Relaxed structures from a DFT study of α-Ga2O3 (R-3c) with Al on 6.25% of the Ga sites (2.6×10²¹ cm⁻³); periodic array of neutral dopants, at the undoped r2SCAN lattice

They can include metastable forms, forms that only their symmetry keeps from distorting, and reference structures, such as a clean host or a free molecule. Many lattices were held, and may come from another functional.

A doped cell (AlGa15O24), relaxed in r2SCAN on the undoped crystal's lattice:
{"group": "R3", "cell": {"a": 9.971, "c": 13.444}, "sites": [["Al", "3a", 0, 0, 0.8511], ["Ga", "3a", 0, 0, 0.1448], ["Ga", "3a", 0, 0, 0.3557], ["Ga", "3a", 0, 0, 0.6442], ["Ga", "9b", 0.0003, 0.5007, 0.3553], ["Ga", "9b", 0.0028, 0.5006, 0.6436], ["Ga", "9b", 0.1665, 0.8331, 0.1882], ["Ga", "9b", 0.1674, 0.3352, 0.4783], ["O", "9b", 0.0006, 0.3486, 0.7495], ["O", "9b", 0.0008, 0.6518, 0.2509], ["O", "9b", 0.0019, 0.8523, 0.7525], ["O", "9b", 0.0148, 0.8329, 0.0837], ["O", "9b", 0.0152, 0.1826, 0.5837], ["O", "9b", 0.1526, 0.0008, 0.2499], ["O", "9b", 0.1657, 0.6809, 0.0836], ["O", "9b", 0.1732, 0.492, 0.5817]]}
